Calculated properties

MoPt4 in I4/m, +2.4% biaxial strain in the (001) plane by MN15-L -> computed band-gap energy 0.00 eV
LaAu2BiS4 in P2/m by HLE17 -> computed band-gap energy 0.38 eV
CaFeGe$_2$Ir in I-4m2 by LDA -> computed band-gap energy 0.00 eV
rock-salt BaS in Fm-3m, (111) in-plane biaxial strain of +2.4% by GW (G0W0@HSE06) -> computed band-gap energy 3.85 eV; vs observed: unstrained BaS (Fm-3m): band gap = 4.0 eV
C$_6$H$_{16}$O$_{14}$ in P-1, (001) in-plane biaxial strain of -1% by HISS -> computed band-gap energy 7.76 eV
2H delafossite AgAlO$_2$, strained +2.4% in shear between [11-20] and [1-100] by HSE -> computed band-gap energy 2.88 eV; vs observed: unstrained AgAlO2 (Pna21): band gap = 2.95 eV (powder)
HfO$_8$Ti$_3$ in Immm, +1.6% strain along [100], no Poisson relaxation by HSE -> computed band-gap energy 3.50 eV
BaGaPd in P2$_1$/c, in the unit cell of CaPdGa by HISS -> computed band-gap energy 0.00 eV